{"compound": "hafnium zirconium tin oxide Hf2ZrSnO8", "space_group": "P1, No. 1", "method": "DFT-r2SCAN", "theoretical E_gap [eV]": 4.21}
{"compound": "chromium molybdenum silicide CrMo5Si2", "space_group": "P-4m2, No. 115", "method": "MACE-MPA-0 (machine-learned potential)", "arithmetic mean of the Voigt and Reuss shear moduli [GPa]": 115.2, "E_Hill [GPa]": 302.5, "maximum zone-centre vibrational frequency of the computational cell [1/cm]": 331.8, "excess enthalpy over a mechanical mixture of Pm-3n Cr3Si and Pm-3n Mo3Si [meV per atom]": 30.60, "VRH Poisson's ratio": 0.312, "vL (polycrystal) [km s⁻¹]": 7.093}
{"compound": "magnesium zinc oxide MgZnO2", "space_group": "P4/mmm, No. 123", "system": "(110) facet, 8.4 Å film", "method": "HSE06@PBE", "conduction band minimum below the vacuum level [eV]": 2.65}
{"compound": "germanium phosphide (GeP)", "space_group": "C2/m, No. 12", "system": "2D form, 2 layers", "method": "HSE06@PBE", "theoretical E_gap [eV]": 1.22, "lab value": "bulk GeP (C2/m): band gap 0.9 eV"}